Na2MnGe2Se6 (I4/mcm) (on the r2SCAN+rVV10 structure) was studied in PBE0, where its computed minimum direct energy gap equals 3.08 eV. Within r2SCAN+D4, intermetallic HoAu3 (Pmmn) is found to have a formation energy per atom of -0.79 eV per atom. Within HSE06, hexagonal P4O10 (R3c) is found to have a formation energy per atom of -2.03 eV per atom. Experimentally, it has a formation enthalpy of -2984 kJ/mol (hexagonal, 298 K). strontianite (SrCO3) was studied in vdW-DF-cx, where its lattice parameter along the a axis equals 5.945 Å, its lattice parameter b equals 5.118 Å and its lattice parameter c equals 8.404 Å. Measurements on it find a = 6.023 Å (powder X-ray diffraction, on the paper's own axes). CsCl-type PtSc (at the r2SCAN geometry) was studied in RPA, where its formation energy per atom equals -1.26 eV per atom. Experimentally, it has a formation enthalpy of -209.6 kJ/mol. Within PET-OMat (a learned potential that was trained on PBE), at its own relaxed structure and not DFT's, gold selenide (AuSe) (C2/m) is found to have an average volume per atom of 31.7 Å^3/atom. In experiments on it, the volume is 23.02 Å³/atom (diffraction). Within QSGW, diamond-cubic Ge (Fd-3m) (at the r2SCAN geometry) is found to have a computed minimum direct energy gap of 1.02 eV. Within HSE06, CsIO3 (R3m) is found to have a lattice parameter along the a axis of 6.700 Å and a lattice parameter c of 8.235 Å. In the lab, it shows a = 6.605, c = 8.087 Å (296 K, diffraction). Within optB86b-vdW, erbium silicide (ErSi) (Cmcm) is found to have an average volume per atom of 20.7 Å^3/atom. Measurements on it find a volume of 20.49 Å³/atom (diffraction). Within r2SCAN0, α-CoI2 (P-3m1) is found to have a computed electronic band gap of 4.11 eV. Ca2Mg5Si8O24H2 (C2/m) was studied in BLYP, where its average volume per atom equals 11.8 Å^3/atom. When it is measured, the volume is 11.04 Å³/atom (diffraction). cerussite (PbCO3) was studied in LAK, where its computed minimum direct energy gap equals 3.87 eV. Experiment gives it a band gap of 4.4 eV. Within HSE06+D3, Ta2AlC MAX phase (P63/mmc) is found to have a second-order elastic constant C33 of 388 GPa, a second-order elastic constant C44 of 187 GPa and a second-order elastic constant C66 of 114 GPa. Within rev-vdW-DF2, YFe3 (R-3m) is found to have a lattice parameter along the a axis of 5.032 Å and a lattice parameter c of 24.019 Å. As measured, it has a = 5.133, c = 24.6 Å (PuNi3 type). cesium mercury tin sulfide (Cs2HgSn3S8) (P212121) was studied in r2SCAN+D4, where its formation energy per atom equals -0.74 eV per atom. barium yttrium copper oxide (Ba2YCu3O7) (Pmmm) was studied in LAK, where its lattice parameter along the a axis equals 3.864 Å, its lattice parameter b equals 3.918 Å and its lattice parameter c equals 11.865 Å. In experiments on Ba2YCu3O7 (Pmmm), a = 3.821, b = 3.885, c = 11.676 Å (diffraction, on the paper's own axes). Within BEEF-vdW, BN (F-43m) is found to have a computed electronic band gap of 4.77 eV. When it is measured, the band gap is 6.4 eV (zincblende, 300 K). Within r2SCAN, bixbyite-type Tl2O3 is found to have a lattice parameter along the a axis of 10.622 Å. When it is measured, a = 10.536 Å (diffraction). NH6AsO4 (I-42d) was studied in PBE+D3, where its average volume per atom equals 9.4 Å^3/atom. In the lab, it shows a volume of 9.53 Å³/atom (diffraction). titanium nickel oxide (Ti4Ni2O) (Fd-3m) was studied in optB86b-vdW, where its formation energy per atom equals -1.14 eV per atom. Within r2SCAN+D3, europium indium phosphide (Eu3In2P4) (Pnnm) is found to have a computed electronic band gap of 0.00 eV. Experiment gives it a band gap of 0.5 eV (approximate, from Eg/2kT fit over 130-300 K, resistivity vs temperature). Within rVV10, Tl2TeBr6 (P4/mnc) is found to have an average volume per atom of 33.2 Å^3/atom. As measured, it has a volume of 33.10 Å³/atom (diffraction). Within r2SCANh, K3YF6 (P21/c) is found to have a lattice parameter along the a axis of 6.285 Å, a lattice parameter b of 6.558 Å, a lattice parameter c of 10.807 Å and a β of 124.18 °. In experiments on it, a = 6.338, b = 6.543 Å (single crystal, single-crystal X-ray diffraction, on the paper's own axes). Within HSE06, Bi2Mo3O12 (P21/c) is found to have a lattice parameter along the a axis of 7.739 Å, a lattice parameter b of 11.606 Å, a lattice parameter c of 12.052 Å and a β of 113.94 °.